First-principles data

Crystal, Symmetry, Case, Functional, Remark, Result, lab value
LuF3, P-3m1, "uniaxial strain ∥ [0001]: -3.6%, transverse dimensions constant", DFT (PBE), without LO-TO splitting, top zone-centre optical mode 539 1/cm, "unstrained LuF3 (Pnma): highest zone-centre phonon = 528 cm⁻¹ (295 K, polarized Raman)"
ordered W0.5Mo0.5N, P6_3/mmc, (0001)-plane biaxial strain: +0.75%, DFT (PBE), -, strain perpendicular to the (0001) plane -0.441 %, -
ordered In0.4Ga0.6N, C2, -3% [010] uniaxial strain, PET-MAD-S 1.6+D3(BJ) (machine-learned potential), -, strain energy per atom 4.427 meV per atom; longitudinal stress in uniaxial tension (+) or compression (−) -3.508 GPa, -
lucabindiite (KAs4O6Cl), -, -, DFT-LDA, doubtful: it includes the strain energy of another functional's geometry, ΔEf -1.4 eV atom⁻¹, -
BaSb2, C2/m, -, DFT (PBEsol), -, ρ 5.979 g/cc; average nearest-neighbour interatomic distance 3.179 Å; unit-cell parameter a 9.548 Å; unit cell dimension b 4.572 Å; c 4.893 Å; conventional-cell β 97.97 deg, -
NbN, Fm-3m, -, DFT (PBE), -, ΔEf -1.0 eV atom⁻¹, NbN (phase not stated): formation enthalpy = -235.1 kJ/mol (298 K)
YScTa2O8, I-4, -, MACE-MPA-0 (machine-learned potential), -, ΔEf -3.3 eV atom⁻¹, -
Sn4PtTe10, P-3m1, -, rev-vdW-DF2, -, volume per atom 30 Å^3/atom, -
rhombohedral GeTe, -, +1.2% [0001] uniaxial strain, DFT (PBEsol), without LO-TO splitting, top zone-centre optical mode 129 1/cm, unstrained GeTe (R3m): highest zone-centre phonon = 123 cm⁻¹ (Raman)
ordered AlP0.5As0.5, R3m, "uniaxial strain ∥ [0001]: +1%, transverse dimensions constant", DFT (PBEsol), -, low-frequency dielectric constant 11, -
rutile TiO2, P4_2/mnm, (001)-plane biaxial strain: -0.75%, MACE-MPA-0+D3(BJ) (machine-learned potential), -, volume per atom 10 Å^3/atom, unstrained TiO2 (P42/mnm): volume = 10.41 Å³/atom (diffraction)
ordered Cs0.75Rb0.25, Fm-3m, -, PW91, -, calculated E_gap 0.0 eV, -
cubic perovskite KPbBr3, -, -, DFT (PBEsol), -, νH 0.340, -
CdMn3S4, P-3m1, pressure: 1.5 GPa, SevenNet-l3i5 (machine-learned potential), -, volume per atom 17 Å^3/atom, -
LaGdO3, P3m1, "+2% biaxial strain parallel to (0001), zero out-of-plane strain", DFT (PBE), -, calculated E_gap 3.0 eV, -
LiAgGa2, Fm-3m, -, r2SCAN meta-GGA, -, volume per atom 16 Å^3/atom, -
ordered GaP0.5As0.5, P3m1, -, DFT (PBE), -, unit-cell parameter a 3.965 Å; c 13.07 Å; ρ 4.579 g/cc; average nearest-neighbour interatomic distance 2.419 Å, -
ZnGeN2, P2_1/c, (001)-plane biaxial strain: +1.5%, MACE-MPA-0 (machine-learned potential), -, strain energy per atom 4.557 meV per atom; half-trace of the in-plane stress tensor (compression negative) 3.832 GPa, -
In2GaPAs2, Cm, -, DFT (PBE), -, calculated lowest direct band-gap energy E_dir 0.217 eV, -
Ge4S5TeSe2, Cm, -, PET-MAD-S 1.6 (machine-learned potential), -, G_Hill 23.84 GPa; Young's modulus (Voigt–Reuss–Hill average) 61.99 GPa, -
wurtzite GaN, P63mc, -, PBE+D3(BJ), -, volume per atom 12 Å^3/atom, volume = 11.52 Å³/atom (diffraction)
TiPtRu2Si4, Pm, pressure: 10 GPa, revPBE, -, "near-Fermi-level density of states (DOS, window half-width ≈ 0.2 eV) 0.325 states/eV per atom", -
Sb4S3Te3, C2/m, -, PBE+D3(BJ), -, shortest Sb nearest-neighbour distance 2.598 Å; largest Sb–ligand distance in the first coordination shell 3.059 Å, -
KLiNb2O6, R32, -, DFT (PBE), -, volume per atom 12 Å^3/atom, -